Compound & Symmetry & System & Theory & Remark & Result & experimental value \\
\hline
Fe5SiB2 & I4/mcm & (110) surface & DFT-r2SCAN & - & E$_{surf}$ 2.4 J/m^2 & - \\
Ti4CO5 & C2/m & (11-2) surface & DFT-r2SCAN & - & E$_{surf}$ 1.0 J/m^2 & - \\
MnFe$_{5}$Al$_{6}$ & C2/m & - & DFT-r2SCAN & - & calculated band gap E$_{g}$ 0.0 eV & - \\
ordered Sc$_{0.5}$Al$_{0.5}$N & Pmc2$_{1}$ & - & DFT-HSE06 & - & calculated band gap E$_{g}$ 4.2 eV & - \\
Ca2SbH & P4/nmm & - & r2SCAN+rVV10 & - & bulk modulus B$_{0}$ 46 GPa & - \\
LaRuGa$_{2}$ & Cmcm & - & DFT-r2SCAN & - & ρ$_{calc}$ 7.90 g/cm³; formation energy with respect to competing phases 52 meV per atom; E$_{coh}$ per atom 4.57 eV/atom; total density of states (TDOS) at E$_{F}$ 0.39 per eV per atom & - \\
GaSiO3 & P21 & - & r2SCAN+rVV10 & - & shear modulus μ 29 GPa; Young modulus 66 GPa & - \\
Ca$_{35}$RuN$_{12}$Te$_{18}$ & P1 & - & r2SCAN+rVV10 & - & shear modulus μ 34 GPa; Young modulus 82 GPa & - \\
Nb$_{3}$Ge$_{2}$ & P4/mbm & Ni$_\text{i}$ center & DFT-PBEsol & - & E$_{b}$ of one added Ni atom -0.88 eV; volume change on inserting one Ni atom 10.0 Å^3; change in total magnetic moment of the cell on adding one Ni atom 0.00 μB & - \\
LaAu$_{4}$ & I4/mmm & (321) surface & DFT-r2SCAN & - & E$_{surf}$ 0.9 J/m^2 & - \\
Hf$_{5}$Al$_{2}$C$_{3}$ & R$\bar{3}$m & - & DFT-HSE06 & - & calculated band gap E$_{g}$ 0.0 eV & - \\
Cu$_{2}$ZnSiSe$_{2}$S$_{2}$ & P1 & - & r2SCAN, without spin-orbit coupling, over all directions & - & average electron effective mass 0.20 m₀ & - \\
Mg$_{7}$CdZn$_{8}$Si$_{16}$As$_{32}$ & I$\bar{4}$ & gap: own, wavelength: 589, thickness: 500 & DFT-r2SCAN & - & calculated absorption onset relative to the band gap 0.28 eV; calculated Kane energy at the minimum direct band gap 0.00 eV; real part of the complex refractive index at 589 nm 3.53; optical birefringence at 589 nm 0.099 & - \\
La2MoO5 & P4/m & (201) surface & r2SCAN+U & - & adsorption energy E$_{ads}$ of NH$_{3}$ on a surface metal or metalloid cation -1.32 eV & - \\
Ca$_{5}$Ni$_{3}$ & I4/mcm & - & revTPSS & - & ρ$_{calc}$ 3.23 g/cm³; total density of states (TDOS) at E$_{F}$ 0.64 per eV per atom & - \\
Co$_{2}$NiSi$_{2}$ & Pmma & - & DFT-r2SCAN & - & ρ$_{calc}$ 6.85 g/cm³; formation energy with respect to competing phases 87 meV per atom; E$_{coh}$ per atom 5.03 eV/atom; total density of states (TDOS) at E$_{F}$ 0.43 per eV per atom & - \\
NbPd$_{5}$Ag$_{2}$ & I4/mmm & - & DFT-r2SCAN & - & magnetization M 0.0 Bohr magnetons per atom & - \\
BaZnBiSb & I4/mmm & - & r2SCAN+rVV10 & - & shear modulus μ 25 GPa; Young modulus 63 GPa & - \\
CdAlAsSe & R3m & neutral Vac$_\text{Se}$ center & r2SCAN+rVV10 & - & ΔM$_{tot}$ per vacancy 0.00 μB & - \\
Ba9Y2Si6O24 & R-3 & - & r2SCAN+rVV10 & - & bulk modulus B$_{0}$ 85 GPa & - \\
cubic perovskite SrNbO$_{3}$ & Pm$\bar{3}$m & - & DFT-r2SCAN & - & volume per atom 13 Å3/atom & SrNbO3 (Pnma): volume = 13.07 Å³/atom (diffraction) \\
Sc$_{11}$Ni$_{4}$Cu$_{9}$ & Cmmm & - & r2SCAN+rVV10 & - & bulk modulus B$_{0}$ 101 GPa & - \\
CaGa & Cmcm & - & DFT-r2SCAN & - & formation enthalpy -0.5 eV/atom & - \\
CaPtIn & Pnma & (210) surface & DFT-r2SCAN & on (210), O next to Ca, H to Ca and Pt & r2SCAN H$_{2}$O* dissociation barrier 0.17 eV; transition-state energy E$_{TS}$ for dissociative adsorption of H$_{2}$O (r²SCAN) -0.677 eV & - \\
olivine-type Mg$_{2}$GeSe$_{4}$ & - & - & DFT-HSE06 & - & calculated band gap E$_{g}$ 2.4 eV & band gap = 2.02 eV (orthorhombic, single crystal) \\
Na$_{24}$Er$_{7}$YBr$_{48}$ & P$\bar{1}$ & - & r2SCAN+rVV10 & 4f moments left out & magnetization M 0.0 Bohr magnetons per atom & - \\
Heusler Ni$_{2}$TiGa & - & - & the RPA on formation and cohesion (on r2SCAN's orbitals) & - & cohesive energy in the random-phase approximation 4.50 eV/atom & - \\
HfTa$_{11}$Si$_{24}$ & C2 & - & DFT-r2SCAN & - & ρ$_{calc}$ 9.03 g/cm³; formation energy with respect to competing phases 8 meV per atom; E$_{coh}$ per atom 6.18 eV/atom; total density of states (TDOS) at E$_{F}$ 0.33 per eV per atom & - \\
Ti$_{3}$Mo$_{3}$B$_{4}$ & Amm2 & (122) surface & DFT-r2SCAN & - & E$_{surf}$ 3.1 J/m^2 & - \\
MgMo$_{2}$O$_{4}$ & Pnma & - & r2SCAN+U & - & shear modulus μ 63 GPa; Young modulus 167 GPa & - \\
NaSmO$_{2}$ & I4$_{1}$/amd & (001) surface & DFT-r2SCAN & - & E$_{surf}$ 0.8 J/m^2 & - \\
bismuth selenide bromide (BiSeBr) & Pnma & - & r2SCAN+rVV10 & - & magnetization M 0.0 Bohr magnetons per atom & - \\